Calculated properties

Q: What does PET-OMat-S (machine-learned potential) give for tetragonal Co3Fe2Ga [P4/mmm] (biaxial ε∥ = +3%, (100) plane)?
A: The energy relative to the unstrained cell is 13.26 meV/atom and the mean in-plane stress, positive in tension is 6.095 GPa.

Task: estimate the GFN1-xTB (tight binding) result for tetragonal CSi9 [I-4].
Answer: transverse speed of sound in a polycrystal 4.890 km/s and elastic Debye temperature 604.9 K

Task: estimate the GGA-PBE result for orthorhombic Co2CuNi [Pmm2] (biaxial ε∥ = -1.2%, (001) plane).
Answer: magnetic moment 0.96 μB/atom

Q: What does SevenNet-l3i5 (machine-learned potential) give for tetragonal Lu2O3 [P-4m2]?
A: The shear modulus (Hill average) is 43.44 GPa, the Young's modulus (Hill average) is 117.0 GPa, the elastic constant C11 is 211.4 GPa, the elastic constant C12 is 127.8 GPa, the elastic constant C13 is 60.18 GPa and the elastic constant C33 is 230.4 GPa.
When Lu2O3 (Ia-3) is measured, the Young's modulus is 204 GPa (powder, sonic resonance). When Lu2O3 (Mn2O3 type, Ia-3) is measured, the shear modulus is 69.31 GPa (polycrystal, 293 K, 96% dense, resonance).

Q: What does GGA-PBE give for monoclinic Na6S7Sn2 [C2/c] (biaxial ε∥ = -2.25%, (100) plane)?
A: The longest distance from Sn to its first shell of neighbours is 2.471 Å and the strain normal to the (100) plane is 3.592 %.

Task: estimate the GGA-PBEsol result for PtTi [P4/mmm].
Answer: density of states within about 0.4 eV of the Fermi level 1.126 states/eV per atom

Task: estimate the GGA-PBEsol result for orthorhombic MnRu [Amm2] (at the lattice parameters of MnNi).
Answer: density of states within about 0.4 eV of the Fermi level 0.933 states/eV per atom

Task: estimate the SevenNet-l3i5 (machine-learned potential) result for trigonal GaN3Sc2 [P-3m1].
Answer: volume 10.9 Å³/atom

Task: estimate the GGA-PBEsol result for tetragonal AgZr2 [I4/mmm] (remark: without LO-TO splitting).
Answer: highest zone-center phonon 199 cm-1

Q: What does LDA give for orthorhombic Al2GaO6Sc [Pmma] (ordering with Pmma symmetry, 67% of pairs unlike)?
A: The hole mass (harmonic mean over directions) is 1.349 m_e.

Task: estimate the r²SCAN result for β-O2Pt (biaxial ε∥ = -1.2%, (001) plane).
Answer: lowest optical phonon at the zone centre (negative if imaginary) 178.9 cm⁻¹

Q: What does CHGNet 0.3.0 (machine-learned potential) give for AuCu3-type In3Sc?
A: The volume is 23.9 Å³/atom.
When it is measured, the volume is 22.18 Å³/atom (diffraction).

Q: What does GGA-PBEsol give for CsTiICl2 [P4/mmm] (-0.75% uniaxial strain along [100])?
A: The density of states within about 0.2 eV of the Fermi level is 0.747 states/eV per atom, the spin polarisation near the Fermi level is 100 %, the largest spin moment on one atom is 1.555 μB, the energy relative to the unstrained cell is 0.119 meV/atom and the uniaxial stress, positive in tension is -0.199 GPa.

Q: What does GGA-PBEsol give for Ti2GeO6 [C222] (+2.4% uniaxial strain along [100], other dimensions held) (remark: without LO-TO splitting)?
A: The highest zone-center phonon is 974 cm-1.

Task: estimate the GGA-PBE result for tetragonal Ga2LaMn [P4/mmm] (biaxial ε∥ = +1.2%, (001) plane).
Answer: magnetic moment 0.85 μB/atom

Q: What does PET-OMAD-S (machine-learned potential) give for monoclinic ordered Zr0.25Ti0.75Si [Pm]?
A: The lowest optical phonon at the zone centre (negative if imaginary) is 133.4 cm⁻¹.

Q: What does GGA-PBE give for rhombohedral La5O9Y [R3] (biaxial ε∥ = +3.6%, (0001) plane)?
A: The lattice constant a is 6.991 Å, the lattice constant c is 17.60 Å, the density is 6.203 g/cm³, the mean distance to the nearest neighbour is 2.390 Å, the shortest distance from La to its first shell of neighbours is 2.323 Å and the longest distance from La to its first shell of neighbours is 2.874 Å.

Task: estimate the GGA-PBE result for tetragonal Hf2O8TiZr [P-42m] (biaxial ε∥ = -1.5%, (001) plane).
Answer: volume 10.8 Å³/atom

Task: estimate the GGA-PBE result for TaNbCo4 [P-6m2] (+2.4% biaxial strain in the (0001) plane, other dimensions held).
Answer: density of states within about 0.4 eV of the Fermi level 1.469 states/eV per atom, spin polarisation near the Fermi level -9.98 % and largest spin moment on one atom 0.976 μB

Q: What does r²SCAN give for cubic HgTe [F-43m] (remark: without LO-TO splitting)?
A: The highest zone-center phonon is 102 cm-1.
As measured, HgTe (zinc blende, F-43m) has a highest zone-centre phonon of 116 cm⁻¹ (film, 1.5 K, resonant Raman scattering).

Q: What does MACE-MPA-0 (machine-learned potential) give for TiPt3Si3Ge [Pm]?
A: The volume is 15.6 Å³/atom.

Q: What does GGA-PBE give for Ni4N [Pm-3m] (+1% biaxial strain in the (110) plane, other dimensions held)?
A: The magnetic moment is 0.37 μB/atom.

Q: What does GGA-PBE give for CoNiAl2 [Pmm2] (+1% uniaxial strain along [001], other dimensions held)?
A: The mean distance to the nearest neighbour is 2.461 Å, the shortest distance from Al to its first shell of neighbours is 2.452 Å and the longest distance from Al to its first shell of neighbours is 2.806 Å.

Q: What does GGA-PBE give for orthorhombic FeSb2 [Pnnm] (remark: doubtful)?
A: The density of states within about 0.2 eV of the Fermi level is 0.515 states/eV per atom.

Q: What does r²SCAN give for Sr4VCr6O16 [Imm2]?
A: The largest spin moment on one atom is 2.800 μB.

Task: estimate the LDA result for tetragonal O6PbSr2Zr [P4/mmm].
Answer: lowest optical phonon at the zone centre (negative if imaginary) -188.3 cm⁻¹, mean electronic relative permittivity 4.802, long-wavelength refractive index (mean over directions) 2.191 and birefringence (extraordinary less ordinary index) -0.023

Q: What does r²SCAN+rVV10 give for zinc-blende ZrC [F-43m]?
A: The shear modulus (Hill average) is 40.21 GPa, the Young's modulus (Hill average) is 111.0 GPa, the elastic constant C11 is 184.0 GPa, the elastic constant C12 is 139.3 GPa and the elastic constant C44 is 59.55 GPa.
When ZrC (Fm-3m) is measured, the shear modulus is 163.5 GPa (isotropic average) and the Young's modulus is 390 GPa (293 K).

Q: What does WC give for tetragonal Ag2AlCo [P4/mmm] (6 GPa)?
A: The mean Fermi velocity is 3.192 10⁵ m/s.

Q: What does GGA-PBEsol give for monoclinic FOV [P21/c] (uniaxially strained by -0.5% along [001])?
A: The density of states within about 0.4 eV of the Fermi level is 0.355 states/eV per atom, the spin polarisation near the Fermi level is 99.54 %, the largest spin moment on one atom is 1.906 μB, the energy relative to the unstrained cell is 0.217 meV/atom and the uniaxial stress, positive in tension is -1.294 GPa.

Task: estimate the rSCAN result for B1 BrLi (3 GPa).
Answer: volume 18.9 Å³/atom
Experiment gives BrLi (Fm-3m) at ambient pressure a volume of 20.81 Å³/atom (diffraction).

Task: estimate the revTPSS result for Ba2FeNbO6 [I4/mmm] (remark: doubtful: it includes the strain energy of another functional's geometry).
Answer: energy relative to the P4/mmm order with 33% unlike pairs -19.59 meV/atom

Task: estimate the GGA-PBEsol result for ZrGeSi2O8 [Cmm2].
Answer: lowest optical phonon at the zone centre (negative if imaginary) -69.84 cm⁻¹